Q: What does HSE06 give for Sn2CdBeP4 (No. 121)?
A: The mean atomic volume is 22 Å³/atom.

Task: estimate the PBEsol result for NiVB (No. 62).
Answer: calculated band-gap energy 0.0 eV

Q: What does G0W0@r2SCAN (with r2SCAN's spin-orbit coupling added) give for alpha-NbO2 (I41/a)?
A: The calculated lowest direct energy gap at the G0W0 level including spin–orbit interaction is 1.38 eV and the calculated energy of the minimum direct gap above Eg in G₀W₀ with SO coupling is 0.11 eV.

Task: estimate the PET-MAD, anharmonic (SCPH), static frequency at 300 K, on a structure that the potential relaxed and DFT didn't result for rock-salt CdSe (temperature: 300).
Answer: lowest static optical phonon frequency at Γ (SCPH, ML potential, 300 K) 83 cm-1

As measured, CsScSe2O6 (Pnma) has an optical gap of 5.2 eV (298 K, UV-vis diffuse reflectance).
Task: estimate the HSE06 result for CsScSe2O6 (No. 173).
Answer: calculated band-gap energy 5.8 eV

Task: estimate the r²SCAN result for VBaKO4 (No. 62).
Answer: depth of the hole polaron level 1.37 eV, STH binding energy 0.54 eV and O-centered hole polaron level depth 1.37 eV

Task: estimate the the study of a defect (r2SCAN+rVV10, along one configuration coordinate) result for Co substituting for Sc in Bi3ScBa3 (No. 64).
Answer: full width at half height of the defect luminescence band at 300 K 0.25 eV and total Huang-Rhys (HR) factor of the defect centre 19.2

Experiment gives NdOCl (P4/nmm) a formation enthalpy of -980 kJ/mol (powder, 298 K).
Q: What does r2SCAN+rVV10 give for PbFCl-type NdOCl?
A: The formation energy from the elements is -3.5 eV atom⁻¹.

Q: What does r²SCAN give for VTi3N (No. 10)?
A: The formation energy from the elements is -0.8 eV atom⁻¹.

Q: What does r²SCAN give for Ta7B4C4 (No. 71)?
A: The magnetic moment per atom is 0.0 μB/atom.

Q: What does r2SCAN+rVV10 give for fcc Pd?
A: The maximum local magnetic moment is 0.44 μ_B, the saturation magnetization is 0.33 T, the spin polarization ratio at the Fermi energy (absolute value) is 77 % and the min(E_non-FM) − EFM is 11 meV per magnetic atom.

Q: What does r²SCAN give for Mg16B144AsN15 (No. 160) (spin-restricted)?
A: The mean atomic volume is 8 Å³/atom.

Task: estimate the r²SCAN result for ZnLa2O4 (No. 64).
Answer: formation energy from the elements -3.0 eV atom⁻¹

Task: estimate the the study of doping limits (r2SCAN, against HSE06's band edges) result for InCuS2 (No. 33).
Answer: n-type doping limit below the CBM -0.21 eV and Fermi-level limit for hole doping, measured upward from the top of the valence band -0.16 eV

Task: estimate the r²SCAN result for the (101) facet of Sn2AgLi2 (No. 141).
Answer: work function Φ 4.4 eV

Q: What does r²SCAN give for the (0001) surface of CsScW2O8 (P-3m1)?
A: The Ead (intact H2, r2SCAN) is -0.07 eV.

Q: What does r²SCAN give for a Li interstitial in SrBa2B18 (No. 123)?
A: The Li binding energy (one added atom) is -0.69 eV, the voltage on addition of one Li atom is -0.69 V, the relaxation volume Ω_rel of an interstitial lithium atom is 3.1 Å3 and the difference in total cell magnetic moment (with minus without one interstitial Li atom) is 0.00 μ_B.

Q: What does r²SCAN give for a neutral vacant O site in TiFeLaCaO6 (No. 4) (in the oxygen-rich limit)?
A: The energy of formation is 4.7 eV.

Q: What does DD-r2SCANH give for AlSiCN (No. 156)?
A: The calculated band-gap energy is 5.1 eV.

Q: What does r²SCAN give for the (01-12) facet of Pd3Te8 (No. 148)?
A: The work function Φ is 4.7 eV.

Task: estimate the RPBE result for the (112) facet of Rh4MgLa2Ge3 (No. 115) (slab: large).
Answer: S adsorption energy (RPBE) -1.803 eV

Q: What does r²SCAN give for Al2Pd5Tb (No. 139)?
A: The formation energy from the elements is -1.0 eV atom⁻¹.

Task: estimate the r²SCAN result for the (211) surface of Pr3Si2 (P4/mbm).
Answer: work function Φ 3.1 eV

Task: estimate the r²SCAN result for WTaSi (No. 62).
Answer: bulk elastic modulus 253 GPa

Task: estimate the r²SCAN result for a neutral vacant Fe site in Al16Fe3Y4 (No. 123) (in the iron-rich limit).
Answer: energy of formation 0.3 eV

Task: estimate the r²SCAN result for Ga2AuCuO4 (No. 187) (remark: no self-trapped carrier was found).
Answer: STH binding energy 0.00 eV

Q: What does the study of a defect (r2SCAN, against HSE06's band edges) give for a F interstitial in orthorhombic perovskite YLaO3?
A: The defect formation energy for a midgap Fermi level, minimized over the allowed atomic chemical potentials is 0.42 eV and the formation energy of interstitial F at mid-gap, referenced to elemental F is -3.40 eV.

Task: estimate the r²SCAN result for VHfGe (No. 139).
Answer: magnetic moment per atom 0.0 μB/atom

Q: What does a search for surface states (r2SCAN) give for BeGeN2 (Pmc21)?
A: The calculated energy range of the band gap covered by surface states is 0.05 eV, the calculated in-gap extent of occupied surface states above the bulk VBM is 0.00 eV and the calculated extension of empty surface states into the gap from the conduction band edge is 0.05 eV.

Q: What does r2SCAN+rVV10 give for La2Y2O (P4/mmm)?
A: The bulk elastic modulus is 56 GPa.

Q: What does r2SCAN+rVV10 give for the (110) facet of Sr8P5F (No. 82)?
A: The surface energy γ is 0.7 J/m².

Task: estimate the r²SCAN result for alpha-CdSO4 (Pmn21).
Answer: bulk elastic modulus 69 GPa